| compound | space group | system | functional | result | experiment |
|---|---|---|---|---|---|
| MnP-type nickel monosilicide | - | - | DFT-PBEsol | volume 11.8 Å³ per atom | volume = 12.10 Å³/atom (diffraction) |
| AlCdBaSi2 | P3m1 | - | MACE-MPA-0 (machine-learned potential) | volume 26.4 Å³ per atom | - |
| hafnium(IV) oxide (HfO2) | C2/m | +0.8% biaxial strain in the (100) plane | DFT-PBE | calculated smallest direct gap 5.074 eV | unstrained HfO2 (phase not stated): smallest direct gap = 5.9 eV |
| α-gold monoselenide | C2/m | started as C2/m (form 2) | PBE+D4 | volume 23.1 Å³ per atom | volume = 23.11 Å³/atom (diffraction) |
| c-elemental silicon | - | - | AM05 | volume 20.1 Å³ per atom | volume = 20.02 Å³/atom (diffraction) |
| ordered Mg0.75Zn0.25O | P4/mmm | at 10 GPa | DFT-HSE06 | calculated smallest direct gap 5.832 eV | - |
| InCuCs2Br6 | P4/mmm | - | optB88-vdW | density of states within about 0.2 eV of the Fermi level 0.157 states/eV per atom | - |
| Ga3In4N7 | R3m | - | PET-OMat-S (machine-learned potential) | bulk modulus 133 GPa | - |